Calculated properties

formula	symmetry	system	method	remark	result	lab value
ThCr2Si2-type Ba122	-	-0.5% biaxial strain parallel to (001)	revPBE	doubtful	near-Fermi-level density of states (DOS, window half-width ≈ 0.2 eV) 0.678 states/eV per atom	-
TaWMo2Se8	P3m1	+2% biaxial strain in the (0001) plane	PBE+D3(BJ)	-	near-Fermi-level density of states (DOS, window half-width ≈ 0.4 eV) 0.196 states/eV per atom; E(ε) − E(0) 10.44 meV per atom; mean biaxial stress (tension positive) 4.111 GPa	-
Ca1 O6 Ru2 Sr1	Imm2, #44	+1% uniaxial strain parallel to [100]	WC	-	total magnetic moment per atom 0.36 μ_B/atom	-
O6 Sc1 Y3	R3, #146	+1% biaxial strain parallel to (10-10)	r2SCAN	doubtful	m_e* 0.75 m0	-
PtPdMg2	C2/m	-	PBEsol	doubtful: it includes the strain energy of another functional's geometry	formation energy from the elements -0.51 eV/atom	-
hcp gold	P6₃/mmc, #194	-0.8% biaxial strain parallel to (11-20)	PBE	-	lattice constant a 2.915 Å; unit-cell parameter c 4.834 Å; ρ 18.18 g/cm^3; mean nearest-neighbour distance 2.915 Å; min. Au–1NN distance 2.915 Å; distance from gold to the furthest atom in its first coordination sphere 2.966 Å	unstrained Au (P63/mmc): a = 2.9, c = 4.88 Å (diffraction); unstrained Au (fc cubic, Fm-3m): density 19.3 g/cm³ (293 K)
Ca3 Hg2	P4/mbm, #127	-	r2SCAN	doubtful	near-Fermi-level density of states (DOS, window half-width ≈ 0.2 eV) 0.802 states/eV per atom	-
ε-iron monosilicide	P2₁3, #198	-0.5% biaxial strain parallel to (111)	CHGNet 0.3.0 (machine-learned potential)	-	E(ε) − E(0) 0.288 meV per atom; mean biaxial stress (tension positive) -0.871 GPa	-
Al2 Ca1 O7 V2	C2/c, #15	-	r2SCAN	-	highest spin magnetic moment among all atomic sites 1.800 μ_B	-
SnWS2Se2	P3m1	-	rev-vdW-DF2	-	near-Fermi-level density of states (DOS, window half-width ≈ 0.4 eV) 0.253 states/eV per atom	-
Al1 B2 Re2	Cmmm, #65	-	PBEsol	-	Debye temperature from elastic constants 482.1 K	-
C5 Hf1 Si4	P3m1, #156	-	PET-MAD-S 1.6 (machine-learned potential)	-	volume 11.4 Å³ per atom	-
Cd1 Hg3 Se4	P-43m, #215	-1.5% biaxial strain parallel to (001)	Stillinger-Weber (force field)	-	E(ε) − E(0) 2.833 meV per atom; mean biaxial stress (tension positive) -1.091 GPa	-
aluminum nitride	-	+1% uniaxial strain parallel to [0001]	GW (G0W0 from PBEsol)	-	calculated smallest direct gap 5.755 eV	unstrained AlN (2H, P63mc): band gap 6.2 eV (300 K)
C12 Ge1 Sn1	R3m, #160	-	AM05	-	calculated VBM–CBM gap 0.00 eV	-
Ag2 Cu1 In1	I-4m2, #119	-	MACE-MPA-0 (machine-learned potential)	-	Hill-averaged shear modulus G_H 17.86 GPa; VRH-averaged elastic modulus E 49.88 GPa; elastic stiffness c11 89.63 GPa; elastic stiffness c12 77.87 GPa; elastic stiffness c13 73.09 GPa; elastic stiffness c33 93.72 GPa	-